Simulation summary

Crystal & Space group & System & Functional & Remark & Result & lab value \\
\hline
Cu2CN2 & I4/mmm, No. 139 & (100) plane strained biaxially by -0.75% & vdW-DF-cx & - & energy relative to the unstrained cell 0.240 meV/atom; mean in-plane stress, positive in tension -0.654 GPa & - \\
MgAl2S4 & Fd-3m & - & GGA-PBE & without LO-TO splitting & highest zone-center phonon frequency 411 cm⁻¹ & - \\
rhombohedral bismuth selenide & - & (0001) plane strained biaxially by +2% & PBE+D3(BJ) & - & lattice constant a 4.228 Å; lattice constant c 27.78 Å; density 7.585 g/cm³; mean distance to the nearest neighbour 2.922 Å; shortest distance from Bi to its first shell of neighbours 2.882 Å; longest distance from Bi to its first shell of neighbours 3.085 Å & unstrained Bi2Se3 (paraguanajuatite, R-3m): density = 7.704 g/cm³ (X-ray density from synthetic cell, X-ray cell); unstrained Bi2Se3 (rhombohedral alpha, R-3m): a = 4.143, c = 28.636 Å (hexagonal setting) \\
MoWS2Se2 & P-6m2, No. 187 & - & PBE+D3(BJ) & - & mean electron effective mass 0.50 electron masses & - \\
CaSnZr2Se6 & P4/mmm, No. 123 & - & SevenNet-l3i5 (machine-learned potential) & - & lowest optical phonon at the zone centre (negative if imaginary) -111.5 cm⁻¹ & - \\
In2AlSbAs2 & I-4m2, No. 119 & (001) plane strained biaxially by -1% & GGA-PBE & - & lowest optical phonon at the zone centre (negative if imaginary) 39.14 cm⁻¹ & - \\
HfTiO4 & P4/nbm & started as P4/nbm & MACE-MPA-0+D3(BJ) (machine-learned potential) & - & formation energy -3.5 eV per atom & HfTiO4 (orthorhombic alpha-PbO2 type, disordered, Pbcn): formation enthalpy = -2034 kJ/mol (powder, 298 K, oxide-melt solution calorimetry with tabulated oxide enthalpies) \\
PdCd3 & Pm-3m & - & GGA-PBEsol & without LO-TO splitting & highest zone-center phonon frequency 159 cm⁻¹ & - \\
GaIn4P5 & Imm2, No. 44 & pressure: 0.5 GPa & GGA-PBEsol & - & hole mass (harmonic mean over directions) 0.145 m_e & - \\
HfFeNO & R3m & - & GGA-PBEsol & - & net magnetic moment 0.8 μB per atom & - \\
NiPtAl6 & P-6m2, No. 187 & - & GGA-PBEsol & - & density of states within about 0.2 eV of the Fermi level 0.490 states/eV per atom & - \\
Mg2Cd3Hg3Se8 & P222, No. 16 & - & HSE06@PBE & - & theoretical smallest direct gap 1.237 eV & - \\
Ti2VS2Se4 & P3m1, No. 156 & - & PBE+D3(BJ) & - & net magnetic moment 0.1 μB per atom & - \\
perovskite NaMoO3 & - & - & GGA-PBEsol & - & formation energy -2.1 eV per atom & - \\
RuCoPdNi & Pmmm, No. 47 & keeping the FeCoPdNi lattice & GGA-PBE & doubtful & net magnetic moment 0.9 μB per atom & - \\
Co3NiSi8 & Pm-3m & - & revPBE & doubtful & density of states within about 0.4 eV of the Fermi level 0.289 states/eV per atom & - \\
AlBN2 & R3m, No. 160 & (0001) plane strained biaxially by -2% & HSE06@PBE & - & theoretical smallest direct gap 5.368 eV & - \\
cubic aluminum nitride & F-43m, No. 216 & - & r²SCAN & - & theoretical smallest direct gap 4.898 eV & AlN (F-43m): smallest direct gap = 5.93 eV (film, spectroscopic ellipsometry) \\
Na2Li4MnO5 & I4mm, No. 107 & - & PBE+U & - & net magnetic moment 0.2 μB per atom & - \\
Ruddlesden-Popper Sr2SnO4 & I4/mmm & +1% biaxial strain in the (001) plane & GGA-PBEsol & - & strain normal to the (001) plane -0.626 % & - \\
TiNbCo4 & F-43m & - & MACE-MPA-0 (machine-learned potential) & - & shear modulus (Hill average) 67.00 GPa; Young's modulus (Hill average) 181.1 GPa; elastic constant C11 278.5 GPa; elastic constant C12 165.1 GPa; elastic constant C44 74.90 GPa; Poisson's ratio (Hill average) 0.351 & - \\
Na3AgH4O4 & Cm & -1.5% uniaxial strain along [010] & GGA-PBE & - & theoretical band gap 1.1 eV & - \\
ε-iron monosilicide & P2_13, No. 198 & - & GGA-PBEsol & - & volume 11 Å³ per atom & - \\
In3AlN3As & P3m1, No. 156 & - & SevenNet-l3i5 (machine-learned potential) & doubtful: it relaxed to a cell whose proportions differ from the given one's by over 8% & volume 17 Å³ per atom & - \\